Crystal; Space group; System; Method; Remark; Result; measured
Ta2Se; P4/nmm; Hf substituting for Ta (8-fold site), 1 in 16; DFT (LDA); -; density of states within about 0.4 eV of the Fermi level 0.508 states/eV per atom; -
PdAuSn8; C222; -; PET-MAD-S 1.6 (machine-learned potential); -; bulk modulus 54 GPa; -
cobalt tungsten phosphide (CoWP); #62; -; DFT-PBEsol; doubtful: it includes the strain energy of another functional's geometry; energy of formation -0.54 eV per atom; -
ordered Cs1.5Rb0.5O; #166; -; DFT-HSE06; -; theoretical band gap 1.68 eV; -
scandium gallium aluminum nitride (ScGaAlN3); #107; Hg atom occupying an Al lattice site (Hg_Al), 1-in-5 doping, with -2% equibiaxial strain parallel to (001); DFT-PBEsol; -; substitution energy 6.82 eV; -
WC-type VN; -; (11-20)-oriented surface, 6.9-Å-thick slab; PET-OMat-S (machine-learned potential); -; surface energy 3.10 J/m²; -
RhAl3 intermetallic; #123; Au atom occupying a Rh lattice site (Au_Rh), 1 of 8 replaced; SevenNet-0 (machine-learned potential); -; substitution energy 1.52 eV; -
ZrTe5; Cmcm; Mo substituting for Zr, 1 in 6; PET-OMat-S (machine-learned potential); doubtful: it includes the strain energy of another functional's geometry; substitution energy 2.94 eV; -
w-BN; #186; (10-10)-oriented surface, 13.2-Å-thick slab; DFT-PBE; -; theoretical smallest direct gap 4.638 eV; BN (hexagonal (h-BN), P63/mmc): smallest direct gap = 6.4 eV (film, 300 K, photocurrent spectroscopy)
LaCu2In intermetallic; #225; (110)-oriented surface, 9.6-Å-thick slab; SevenNet-l3i5 (machine-learned potential); -; surface energy 0.68 J/m²; -
NiAs-type CrTe; -; (10-10)-oriented surface, 10.5-Å-thick slab; DFT-PBEsol; -; net moment 1.79 μB per atom; -
Ta6C2N; #149; -; DFT-PBEsol; -; density of states within about 0.2 eV of the Fermi level 0.309 states/eV per atom; -